Task: estimate the PET-MAD-S 1.6 (machine-learned potential) result for monoclinic PtPd₃Si₄ (Pm) (+3.6% biaxial strain in the (010) plane).
Answer: volume 15.1 Å³/atom

Task: estimate the MACE-MPA-0 (machine-learned potential) result for tetragonal Y₂FeO₄ (I4/mmm) (at 4 GPa).
Answer: volume 12.8 Å³/atom

Task: estimate the GGA-PBEsol result for orthorhombic carbon dioxide (CO₂) (Ima2).
Answer: volume 9.2 Å³/atom
Measurements on CO2 (Pa-3) find a volume of 14.82 Å³/atom (150 K, diffraction).

Task: estimate the AM05 result for rock-salt ZnO (Fm-3m).
Answer: volume 9.7 Å³/atom
Experimentally, ZnO (P63mc) has a volume of 11.90 Å³/atom (298 K, diffraction).